Simulation summary

monoclinic ordered In1.5Ga0.5AsN (space group Pm)
functional: PET-MAD-S 1.6 (machine-learned potential)
K0: 88 GPa

cubic AgSe3 (space group Im-3m)
functional: revPBE+D3(BJ)
remark: doubtful
near-Fermi-level density of states (DOS, window half-width ≈ 0.4 eV): 0.491 states/eV per atom

WTe2 (space group Pmn21)
functional: PBE+D3(BJ)
unit-cell edge length a: 3.481 Å
unit cell dimension b: 6.259 Å
c-axis lattice parameter: 13.51 Å
theoretical density: 9.903 g/cm3
⟨dNN⟩: 2.740 Å
average interlayer distance d: 6.757 Å
observed: a = 3.496, b = 6.282, c = 14.073 Å (orthorhombic Td, earlier experimental lattice parameter, on the paper's own axes), density = 9.44 g/cm³ (orthorhombic)

orthorhombic ordered Si0.5Sn0.5 (space group Imm2), neutral Sn vacancy (VSn) (site 1 of 3), supercell size: 30 atoms, chemical potential limit: Si-rich
functional: r2SCAN+rVV10
remark: doubtful: it includes the strain energy of another functional's geometry
E_form: 1.50 eV

hexagonal MoRu(11-20) (space group P-6m2), film thickness 6.8 Å
functional: PET-OMAD-S (machine-learned potential)
surface energy per unit area: 2.90 J/m^2

rutile NiF2, neutral Ni vacancy (VNi), supercell size: 24 atoms, chemical potential limit: F-rich
functional: vdW-DF-cx
remark: doubtful: it includes the strain energy of another functional's geometry
E_form: -2.69 eV

orthorhombic ordered Sn0.5Ge0.5O2 (space group Pmn21)
functional: GGA-PBE
theoretical density: 6.335 g/cm3
⟨dNN⟩: 1.963 Å
unit-cell edge length a: 3.093 Å
unit cell dimension b: 9.339 Å
c-axis lattice parameter: 4.634 Å
average distance from Ge to its 6 nearest neighbors: 1.949 Å

L12 PdCu3(1 1 1) (space group Pm-3m), film thickness 8.6 Å
functional: GGA-PBE
near-Fermi-level density of states (DOS, window half-width ≈ 0.2 eV): 0.353 states/eV per atom

tetragonal FeCoMnNi(1 1 0) (space group P4mm), film thickness 6.1 Å
functional: GGA-PBE
work function φ: 4.66 eV

trigonal ZrSSe (space group P-3m1), freestanding sheet, N = 4 layers
functional: rev-vdW-DF2
cleaving energy: 0.33 J/m^2

Ag2In (space group R-3m), (11-20) surface, 7.8 Å film
functional: r²SCAN
remark: doubtful: it includes the strain energy of another functional's geometry
surface energy per unit area: 0.60 J/m^2

hexagonal TaNb2N3 (space group P-6m2), neutral Nb-on-Ta antisite defect (NbTa), vs. pure elements, 24 atoms/cell
functional: PET-OMAD-S (machine-learned potential)
E_form: 0.00 eV

nitratine (NaNO3) (space group R-3c)
functional: r²SCAN
unit-cell edge length a: 5.067 Å
c-axis lattice parameter: 16.24 Å
observed: a = 5.08, c = 16.84 Å (soda-niter)

VWTa2Ge2Si6 (space group I4mm)
functional: GGA-PBEsol
average volume per atom: 14.1 Å³/atom

tetragonal ZrO2(1 0 0), film thickness 12.7 Å
functional: GGA-PBE
E_vac − E_CBM: 2.23 eV
observed: ZrO2 (phase not stated): electron affinity = 2.4 eV

monoclinic ordered Ta0.5Nb0.5(1 0 0) (space group P21/m), film thickness 11.2 Å
functional: vdW-DF-C09
remark: doubtful: it includes the strain energy of another functional's geometry
surface energy per unit area: 3.09 J/m^2

tetragonal Bi2O2Se(1 0 1) (space group I4/mmm), film thickness 7.4 Å
functional: PET-MAD-S 1.6+D3(BJ) (machine-learned potential)
surface energy per unit area: 0.66 J/m^2

orthorhombic MnFePd3Ni3 (space group Pmmm), substitutional Li on the Pd site (LiPd) (next to 4 Mn, 4 Ni and 4 Pd), x_Li = 16.7%
functional: AM05
near-Fermi-level density of states (DOS, window half-width ≈ 0.4 eV): 0.732 states/eV per atom
spin polarisation of the electronic states near the Fermi level: -32.85 %
total spin moment per cell: 18.63 Bohr magnetons
maximum site-projected spin moment: 3.706 Bohr magnetons

tetragonal ordered Hf0.5Ti0.5O2(1 1 0) (space group I41md), film thickness 7.1 Å
functional: HSE
E_vac − E_CBM: 4.46 eV

Al2Cu (space group P-3m1), neutral Cu interstitial, 27-atom cell
functional: GGA-PBEsol
near-Fermi-level density of states (DOS, window half-width ≈ 0.4 eV): 0.269 states/eV per atom

ScAlN2 (space group R-3m), (11-20) surface, 4.6 Å film
functional: SCAN
IP: 3.75 eV

Al6As4PSb (space group Cm), Sn substituting for Al (site 5 of 6), 1 in 12
functional: GGA-PBEsol
remark: doubtful: it includes the strain energy of another functional's geometry
energy of substitution: 1.38 eV

LaRu2P2 (space group I4/mmm), (101) surface, 11.3 Å film
functional: r2SCAN+rVV10
remark: doubtful: it includes the strain energy of another functional's geometry
surface energy per unit area: 1.83 J/m^2

rhombohedral ordered In0.5Al0.5P0.5Sb0.125As0.375 (space group R3m)
functional: GGA-PBE
single-crystal elastic constant C13: 31.06 GPa
single-crystal elastic constant C33: 118.3 GPa
single-crystal elastic constant C44: 29.05 GPa
highest Γ-point phonon frequency of the simulation cell: 401.2 1/cm